Computed values

CdAl₄As₄S (Cm)
functional: r²SCAN
atomic volume: 23.2 Å³ per atom

calcium-ferrite-type CaGa₂O₄ (Pnma)
functional: r2SCAN+rVV10
atomic volume: 10.2 Å³ per atom
experiment: CaGa2O4 (P21/c): volume 13.29 Å³/atom (diffraction)

WFe (Pm-3m)
functional: r²SCAN
atomic volume: 13.6 Å³ per atom

Sc₃Fe₇B₂ (P6₃/mmc)
functional: r²SCAN
atomic volume: 12.7 Å³ per atom

DyRu₂B (Pnma)
functional: r²SCAN
atomic volume: 14.8 Å³ per atom

BaMg₃GeN₄ (Cm)
functional: r²SCAN
atomic volume: 13.7 Å³ per atom

brownmillerite Ca₂Cr₂O₅
functional: r2SCAN+U
atomic volume: 12.2 Å³ per atom

InZr₂Te₄ (P2/m)
functional: r²SCAN
atomic volume: 34.1 Å³ per atom

Sr₄CaSi₃ (I4/mcm)
functional: r²SCAN
atomic volume: 31.4 Å³ per atom

scheelite ErCrO₄
functional: r2SCAN+U
atomic volume: 11.4 Å³ per atom
experiment: ErCrO4 (I41/amd): volume 12.89 Å³/atom (diffraction)

Ag₃AsSe₄ (Pmn2₁)
functional: r²SCAN
atomic volume: 25.3 Å³ per atom

Sc₂S (P3̄m1)
functional: r²SCAN
atomic volume: 20.7 Å³ per atom

Ca₃Sn₂N₂ (I4/mmm)
functional: HSE06
atomic volume: 20.0 Å³ per atom

LiNd₆O₄(BO₃)₃F₂ (C2/c)
functional: r²SCAN
atomic volume: 13.2 Å³ per atom

NiIrB (Fdd2)
functional: r²SCAN
atomic volume: 11.1 Å³ per atom

Al₂GeTe (I4̄2d)
functional: HSE06
atomic volume: 26.8 Å³ per atom